Calculated properties

formula & space group & system & observed & theory & volume per atom [Å^3/atom] \\
\hline
beta-TiBr3 & P63/mcm & - & TiBr3 (R-3): volume = 28.21 Å³/atom (diffraction) & PBE+D3(BJ) & 27.4 \\
trigonal BiSbTe$_2$ & P3m1 & -1.2% biaxial strain in the (0001) plane & - & PBE+D3(BJ) & 32.0 \\
MgS & F-43m & - & MgS (Fm-3m): volume = 17.61 Å³/atom (diffraction) & MACE-MPA-0+D3(BJ) (machine-learned potential) & 22.4 \\
B2 RuAl & Pm-3m & +1.2% uniaxial strain along [110] & unstrained RuAl (Pm-3m): volume = 13.39 Å³/atom (diffraction) & r2SCAN & 13.3 \\
orthorhombic Hf$_2$NbVSi$_4$ & Pmmm & - & - & PBE & 16.0 \\
rhombohedral GaF$_3$ & R$\bar{3}$c & - & volume = 11.77 Å³/atom (293 K, diffraction) & PBEsol & 11.8 \\
Cd3S3O10 & P21 & - & - & MACE-MPA-0+D3(BJ) (machine-learned potential) & 13.7 \\
trigonal HfZr$_3$CN$_3$ & P3m1 & - & - & r2SCAN & 12.2 \\
monoclinic Y$_2$Sc$_2$AlN$_5$ & Cm & -2.4% uniaxial strain along [100] & - & PET-MAD-S 1.6+D3(BJ) (machine-learned potential) & 12.0 \\
cubic PbTiO$_3$ & Pm$\bar{3}$m & - & PbTiO3 (P4mm): volume = 12.67 Å³/atom (158 K, diffraction) & PBEsol & 12.0 \\
cubic PbSbO$_3$ & Pm$\bar{3}$m & - & - & PET-OMat-S (machine-learned potential) & 14.9 \\
rock-salt VC & Fm-3m & at 15 GPa & VC (Fm-3m) at ambient pressure: volume = 9.14 Å³/atom (diffraction) & PBEsol & 8.4 \\
cubic MoC & - & at 10 GPa & - & r2SCAN & 10.1 \\
orthorhombic AuCuSn$_8$ & C222 & - & - & PBEsol & 24.0 \\
hexagonal ZrS & P6$_3$/mmc & - & ZrS (P4/nmm): volume = 19.88 Å³/atom (diffraction) & PBE & 17.7 \\
bcc Ba & - & - & volume = 63.44 Å³/atom (300 K, diffraction) & WC & 58.1 \\